- Cd2LaN4Ta (I-4m2), under 3 GPa pressure: DFT (PBEsol) (V − V_0)/V_0 -1.938 %
- PbSe2Sn3Te2 (I4/mmm): DFT-LDA a-axis length 6.097 Å, density 7.150 g cm⁻³, maximum first-shell Se–neighbour separation r_max 3.050 Å
- hafnium mononitride (HfN) (P63/mmc), under uniaxial strain of +0.8% in the [0001] direction: DFT (PBE) (remark: without LO-TO splitting) highest phonon wavenumber at q = 0 (without LO–TO splitting) 628 cm^-1
- As4Cd2SbTa (Pmm2): MACE-MPA-0 (machine-learned potential) softest optical mode frequency at q = 0 (negative if unstable) 32.43 cm^-1
- LaO6RbTi2 (P4/mmm): DFT (PBE) (remark: doubtful) m_e* 0.65 m₀
- Co3FeMnPt3 (R-3m): PET-OMat-S (machine-learned potential) softest optical mode frequency at q = 0 (negative if unstable) 65.44 cm^-1
- cobalt monosilicide (CoSi) (F-43m): revPBE N(E) within ~0.2 eV of E_F 0.525 states/eV per atom, structural energy difference relative to the P213 form 948.2 meV atom⁻¹
- AlB7N8 (Amm2): PBE+D3(BJ) ΔE_f -1.1 eV atom⁻¹
- Ge2Si (Imma), applied [001]–[100] shear of +2.25%: rev-vdW-DF2 strain energy per atom 2.225 meV atom⁻¹, shear stress σ_s 1.401 GPa
- AlBSb2 (P-6m2): PET-OMAD-S (machine-learned potential) (remark: doubtful: it includes the strain energy of another functional's geometry) ΔE_f 1.0 eV atom⁻¹
- GeO8Si2Sn (P3m1): DFT (PBE) m_e* 0.56 m₀
- h-Al2Ti, under uniaxial strain of +2% in the [010] direction: DFT-LDA mean atomic volume 15 Å3/atom; vs measured: unstrained Al2Ti (Cmmm): volume = 16.09 Å³/atom (diffraction)
- Mo3Te8W (Imm2), -1.5% (010) biaxial strain: r²SCAN+rVV10 calculated min. direct gap 0.964 eV
- 24R-zinc sulphide: DFT (PBE) a-axis length 3.844 Å, cell parameter along the c axis 75.40 Å, density 4.024 g cm⁻³, ⟨d_NN⟩ 2.354 Å; vs measured: a = 3.82, c = 65.52 Å (21R); ZnS (wurtzite, P63mc): density = 4.1 g/cm³ (300 K)
- HfN2Zr (P4/mmm), under uniaxial strain of +2% in the [100] direction: r2SCAN meta-GGA mean atomic volume 12 Å3/atom
- Eu3Co5Ni3Zn4 (P63mc): PBE+U magnetic moment per atom 1.0 μ_B/atom
- gallium(II) selenide (GaSe), 2D form, same cell size and shape as GaS: DFT-LDA ionization potential (IP) 5.6 eV
- Nb2P3Ta (Immm): MACE-MPA-0 (machine-learned potential) mean atomic volume 15 Å3/atom
- Al2AsP (P3m1), -3% (11-20) biaxial strain: HSE06@PBE calculated min. direct gap 2.303 eV
- EuTa2O6 (P4/mmm), -1.6% biaxial strain in the (001) plane: DFT (PBE) strain perpendicular to the (001) plane 1.001 %
- cubic KTO, under uniaxial strain of -4.5% in the [111] direction: r2SCAN meta-GGA (remark: doubtful: the result may have an error that comes from the set-up or the analysis) m_e* 0.42 m₀; vs measured: unstrained KTaO3 (perovskite, Pm-3m): electron mass = 0.8 m_e (density-of-states, Seebeck coefficient)
- BaCd4Sb4Sr (P2/m): PET-OMat-S (machine-learned potential) bulk modulus 36 GPa
- CdSnS2 (P4mm), at 0.5 GPa: rev-vdW-DF2 mean atomic volume 24 Å3/atom
- Mo2S3Se (P3m1), -1.5% (0001) biaxial strain: PET-OMAD-S+D3(BJ) (machine-learned potential) strain energy per atom 7.111 meV atom⁻¹, average in-plane normal stress (+ tensile, − compressive) -4.554 GPa